With PBEsol, we obtain for O₆Si₂Ti [C2] ([010] axis strained uniaxially by +3.6%) a volume per atom of 15.3 Å^3/atom.
Calculations on PdPtSi₂ [P4mm] ([100] axis strained uniaxially by +0.5%) with HSE06 yield a volume per atom of 14.2 Å^3/atom.
Calculations on Zn2SiS4 [I-42d] with vdW-DF-cx yield a volume per atom of 19.6 Å^3/atom.
With PBEsol, we obtain for Cs₂GeI₆Sn [R3m] ([11-20] axis strained uniaxially by -2%) a volume per atom of 42.7 Å^3/atom.
Experimentally, Ni3Sb (Pmmn) has a volume of 13.02 Å³/atom (diffraction). With WC, we obtain for Ni3Sb [Pm-3m] a volume per atom of 12.5 Å^3/atom.
Calculations on Ba₂FInO₃ [P4/nmm] with r2SCAN yield a volume per atom of 17.4 Å^3/atom.
With PET-OMat-S (machine-learned potential), we obtain for GeHfNSc₆ [F-43m] a volume per atom of 20.1 Å^3/atom.
Calculations on Cd₄S₂SeTe [C2] with HSE06 yield a volume per atom of 28.6 Å^3/atom.